First-principles data

## InGa₂BAs₄ [P4̄m2]
PBEsol results
frequency of the lowest Γ-point optical mode (negative values denote imaginary frequencies): 44.70 cm⁻¹

## ZrPdGe [P6₃mc]
HSE06 results
frequency of the lowest Γ-point optical mode (negative values denote imaginary frequencies): 103.9 cm⁻¹

## La₂STeH₂ [P3̄m1]
PET-MAD-S 1.6+D3(BJ) (machine-learned potential) results
frequency of the lowest Γ-point optical mode (negative values denote imaginary frequencies): 88.72 cm⁻¹

## C17H10FN3O2 [P-1], at 3 GPa
HSE06+D3(BJ) results
remark: doubtful: the cell isn't fully relaxed
frequency of the lowest Γ-point optical mode (negative values denote imaginary frequencies): 40.41 cm⁻¹

## La₂RhPt₃Pb₄ [P4̄m2]
PET-OMAD-S (machine-learned potential) results
frequency of the lowest Γ-point optical mode (negative values denote imaginary frequencies): -40.37 cm⁻¹

## CuAgIn₂S₃Te [Cm]
MACE-MPA-0+D3(BJ) (machine-learned potential) results
frequency of the lowest Γ-point optical mode (negative values denote imaginary frequencies): 39.32 cm⁻¹

## LiBaYICl₅ [P1]
PET-OMat-S (machine-learned potential) results
frequency of the lowest Γ-point optical mode (negative values denote imaginary frequencies): 44.57 cm⁻¹

## wurtzite indium monophosphide [P6₃mc]
r2SCAN results
frequency of the lowest Γ-point optical mode (negative values denote imaginary frequencies): 54.17 cm⁻¹

## Ca₂SnN₂ [C2/m]
PET-OMat-S (machine-learned potential) results
frequency of the lowest Γ-point optical mode (negative values denote imaginary frequencies): -48.59 cm⁻¹

## GeHf₂C₂Sn [I4̄m2]
PET-MAD-S 1.6 (machine-learned potential) results
remark: doubtful: it relaxed to a cell whose proportions differ from the given one's by over 8%
frequency of the lowest Γ-point optical mode (negative values denote imaginary frequencies): 25.51 cm⁻¹

## Nb2WCo4Pt [Pmmm]
PET-OMat-S (machine-learned potential) results
frequency of the lowest Γ-point optical mode (negative values denote imaginary frequencies): 97.82 cm⁻¹

## cesium silicofluoride [Fm3̄m]
r2SCAN results
frequency of the lowest Γ-point optical mode (negative values denote imaginary frequencies): 65.85 cm⁻¹
⟨ε∞⟩: 1.967
mean long-wavelength refractive index: 1.403
birefringence Δn (ne − no): 0.000
lab value: refractive index = 1.38 (at 589.3 nm)

## B₃AlNP₃ [Amm2]
PBEsol results
frequency of the lowest Γ-point optical mode (negative values denote imaginary frequencies): 160.1 cm⁻¹

## Mo₂Al₂C [P6₃/mmc]
PET-OMAD-S (machine-learned potential) results
frequency of the lowest Γ-point optical mode (negative values denote imaginary frequencies): -87.49 cm⁻¹

## Ti₄ZnSiC₂ [P6̄m2]
PET-OMat-S (machine-learned potential) results
frequency of the lowest Γ-point optical mode (negative values denote imaginary frequencies): 90.40 cm⁻¹

## yttrium gallium garnet (YGG)
r2SCAN results
frequency of the lowest Γ-point optical mode (negative values denote imaginary frequencies): 105.0 cm⁻¹